DFT results

We ran r2SCAN meta-GGA on Au2AsPO8 (C2) (+1.2% [010] uniaxial strain) and found that its length of lattice vector c is 7.796 Å and its density ρ is 5.873 g cm⁻³.
When ilmenite CdSnO3 (-1.2% (10-10) biaxial strain) is calculated with r2SCAN meta-GGA, the length of lattice vector c is 14.84 Å, the density ρ is 7.223 g cm⁻³, the nearest-neighbor distance averaged over all atoms is 2.077 Å, the distance from cadmium to the closest atom in its first coordination shell is 2.209 Å, the maximum first-shell Cd–neighbour separation r_max is 2.479 Å and the strain along the (10-10) plane normal is 1.103 %. In experiments on unstrained CdSnO3 (ilmenite, R-3), a = 5.453, c = 14.96 Å (298 K). In experiments on unstrained CdSnO3 (perovskite type, Pnma), the density is 7.615 g/cm³ (X-ray cell volume).
We ran r2SCAN meta-GGA on PbSn4SeTe4 (I4mm) (+1% (100) biaxial strain) and found that its length of lattice vector c is 32.38 Å, its density ρ is 6.430 g cm⁻³, its nearest-neighbor distance averaged over all atoms is 2.976 Å, its distance from tellurium to the closest atom in its first coordination shell is 2.990 Å, its maximum first-shell Te–neighbour separation r_max is 3.647 Å and its strain along the (100) plane normal is -0.594 %.
When AlB2-type ZrB2 (P6/mmm) (-0.5% (10-10) biaxial strain) is calculated with r2SCAN meta-GGA, the length of lattice vector c is 3.535 Å, the density ρ is 6.125 g cm⁻³, the nearest-neighbor distance averaged over all atoms is 2.061 Å, the distance from zirconium to the closest atom in its first coordination shell is 2.539 Å, the maximum first-shell Zr–neighbour separation r_max is 2.544 Å and the strain along the (10-10) plane normal is 0.149 %. As measured, unstrained ZrB2 (AlB2-type hexagonal (C32), P6/mmm) has a = 3.167, c = 3.531 Å (ceramic, X-ray diffraction). As measured, unstrained ZrB2 (P6/mmm) has a density of 6.1 g/cm³ (theoretical density).
We ran r2SCAN meta-GGA on Lu2OSeF2 (R-3m) (+2% biaxial strain in the (11-20) plane) and found that its length of lattice vector c is 42.59 Å, its density ρ is 8.862 g cm⁻³, its nearest-neighbor distance averaged over all atoms is 2.349 Å, its distance from fluorine to the closest atom in its first coordination shell is 2.218 Å, its maximum first-shell F–neighbour separation r_max is 2.583 Å and its strain along the (11-20) plane normal is -1.709 %.
When CsCl2 (I4/mmm) (-0.5% [100] uniaxial strain) is calculated with r2SCAN meta-GGA, the length of lattice vector c is 20.76 Å, the density ρ is 2.866 g cm⁻³, the nearest-neighbor distance averaged over all atoms is 2.793 Å, the distance from chlorine to the closest atom in its first coordination shell is 2.172 Å, the maximum first-shell Cl–neighbour separation r_max is 2.751 Å and the average Poisson strain is 0.149 %.
We ran DFT (PBEsol) on ordered GaP0.6Sb0.4 (R3m) (-0.8% [11-20] uniaxial strain) and found that its length of lattice vector c is 49.68 Å, its density ρ is 4.897 g cm⁻³, its nearest-neighbor distance averaged over all atoms is 2.406 Å, its distance from gallium to the closest atom in its first coordination shell is 2.343 Å, its maximum first-shell Ga–neighbour separation r_max is 2.641 Å and its average Poisson strain is 0.194 %.
When C11b MoGe2 (-3.6% [100] uniaxial strain) is calculated with r2SCAN meta-GGA, the length of lattice vector c is 8.249 Å, the density ρ is 9.052 g cm⁻³, the nearest-neighbor distance averaged over all atoms is 2.668 Å, the distance from germanium to the closest atom in its first coordination shell is 2.666 Å, the maximum first-shell Ge–neighbour separation r_max is 2.792 Å and the average Poisson strain is 0.861 %. In experiments on unstrained MoGe2 (β, I4/mmm), a = 3.313, c = 8.195 Å (X-ray diffraction). In experiments on unstrained MoGe2 (β, MoSi2 type, I4/mmm), the density is 8.91 g/cm³ (X-ray).
When Sc2ZnGeN4 (I-4) (+0.8% biaxial strain in the (110) plane) is calculated with r2SCAN meta-GGA, the length of lattice vector c is 9.426 Å, the density ρ is 4.551 g cm⁻³, the nearest-neighbor distance averaged over all atoms is 1.959 Å, the distance from nitrogen to the closest atom in its first coordination shell is 1.883 Å, the maximum first-shell N–neighbour separation r_max is 2.111 Å and the strain along the (110) plane normal is -0.788 %.
We ran r2SCAN meta-GGA on HfTa3Ga4Sb4 (I4mm) (remark: doubtful: two programs disagree under PBEsol) and found that its length of lattice vector c is 16.85 Å.
We ran r2SCAN meta-GGA on InAl2P2As (P3m1) (+3% biaxial strain in the (10-10) plane) and found that its length of lattice vector c is 10.18 Å, its density ρ is 3.547 g cm⁻³, its nearest-neighbor distance averaged over all atoms is 2.460 Å, its distance from arsenic to the closest atom in its first coordination shell is 2.490 Å, its maximum first-shell As–neighbour separation r_max is 2.584 Å and its strain along the (10-10) plane normal is -1.894 %.
When Ga2S2Te (I41md) (+1.5% [100] uniaxial strain) is calculated with r2SCAN meta-GGA, the length of lattice vector c is 10.19 Å, the density ρ is 4.180 g cm⁻³, the nearest-neighbor distance averaged over all atoms is 2.352 Å, the distance from tellurium to the closest atom in its first coordination shell is 2.561 Å, the maximum first-shell Te–neighbour separation r_max is 2.573 Å and the average Poisson strain is -0.271 %.
We ran HSE06+D3 on HOF (P212121) (under 4 GPa) (remark: doubtful: two programs disagree under rVV10) and found that its length of lattice vector c is 5.499 Å and its relative volume variation is -17.75 %.
When GaGeO3 (P-31m) (-1.2% uniaxial strain along [11-20]) is calculated with r2SCAN meta-GGA, the length of lattice vector c is 5.863 Å, the density ρ is 5.111 g cm⁻³, the nearest-neighbor distance averaged over all atoms is 1.818 Å, the distance from oxygen to the closest atom in its first coordination shell is 1.781 Å, the maximum first-shell O–neighbour separation r_max is 1.976 Å and the average Poisson strain is 0.354 %.
We ran r2SCAN meta-GGA on InHCl (I4/mmm) (remark: doubtful: two programs disagree under PBEsol) and found that its length of lattice vector c is 17.39 Å.
When BN (P-6m2) is calculated with r2SCAN+rVV10 (remark: doubtful), the length of lattice vector c is 6.507 Å. In experiments on it, a = 2.504, c = 6.674 Å (α-BN, graphite type).
When MgHfO3 (R-3) is calculated with r2SCAN meta-GGA (remark: doubtful: two programs disagree under PBEsol), the length of lattice vector c is 14.12 Å.
When Pb2SnSe2Te (P-3m1) (+4.5% (10-10) biaxial strain) is calculated with r2SCAN meta-GGA, the length of lattice vector c is 11.30 Å, the density ρ is 7.093 g cm⁻³, the nearest-neighbor distance averaged over all atoms is 3.103 Å, the distance from tellurium to the closest atom in its first coordination shell is 3.276 Å, the maximum first-shell Te–neighbour separation r_max is 3.296 Å and the strain along the (10-10) plane normal is -3.832 %.
We ran DFT (PBEsol) on CsClF6 (R-3) and found that its length of lattice vector c is 7.875 Å, its density ρ is 3.309 g cm⁻³ and its nearest-neighbor distance averaged over all atoms is 1.964 Å.
When CdZnSi2As4 (I-4) (+1% biaxial strain in the (100) plane) is calculated with HSE06 hybrid DFT, the length of lattice vector c is 11.09 Å, the density ρ is 4.801 g cm⁻³, the nearest-neighbor distance averaged over all atoms is 2.420 Å, the distance from zinc to the closest atom in its first coordination shell is 2.504 Å, the maximum first-shell Zn–neighbour separation r_max is 2.509 Å and the strain along the (100) plane normal is -0.933 %.
When Na2WO4 (I-42m) is calculated with r2SCAN meta-GGA (remark: doubtful: two programs disagree under PBEsol), the length of lattice vector c is 8.299 Å.
When W3Te4 (P63/m) (+3% [1-100] uniaxial strain) is calculated with r2SCAN meta-GGA, the length of lattice vector c is 3.523 Å, the density ρ is 10.14 g cm⁻³, the nearest-neighbor distance averaged over all atoms is 2.733 Å, the distance from tellurium to the closest atom in its first coordination shell is 2.721 Å, the maximum first-shell Te–neighbour separation r_max is 3.291 Å and the average Poisson strain is -0.740 %.
When ordered CdSn0.5Si0.5As2 (I-42m) (+3.6% [100] uniaxial strain) is calculated with r2SCAN meta-GGA, the length of lattice vector c is 12.16 Å, the density ρ is 5.289 g cm⁻³, the nearest-neighbor distance averaged over all atoms is 2.486 Å, the distance from arsenic to the closest atom in its first coordination shell is 2.391 Å, the maximum first-shell As–neighbour separation r_max is 2.682 Å and the average Poisson strain is -1.243 %.
When ordered CdS0.75Se0.25 (I4/mmm) (-1% [100] uniaxial strain) is calculated with r2SCAN meta-GGA, the length of lattice vector c is 11.05 Å, the density ρ is 6.215 g cm⁻³, the nearest-neighbor distance averaged over all atoms is 2.715 Å, the distance from cadmium to the closest atom in its first coordination shell is 2.689 Å, the maximum first-shell Cd–neighbour separation r_max is 2.835 Å and the average Poisson strain is 0.291 %.